1. C₆H₄F₈N₂O₆ in P1̄, No. 2, at 0.5 GPa: HSE06+D3 V/N 10.4 Å^3/atom [measured: C6H4F8N2O6 (P-1) at ambient pressure: volume = 11.69 Å³/atom (293 K, diffraction)]
2. C₄Cl₂F₆Te in C2/c, No. 15: rVV10 V/N 16.9 Å^3/atom
3. MnGe in P213, +1% biaxial strain in the (111) plane: DFT-r2SCAN (remark: doubtful) V/N 14.0 Å^3/atom
4. high-pressure clinoenstatite (MgSiO3) in C2/c, +1% biaxial strain in the (100) plane: DFT-PBEsol V/N 10.3 Å^3/atom [measured: unstrained MgSiO3 (Pbca): volume = 10.43 Å³/atom (diffraction)]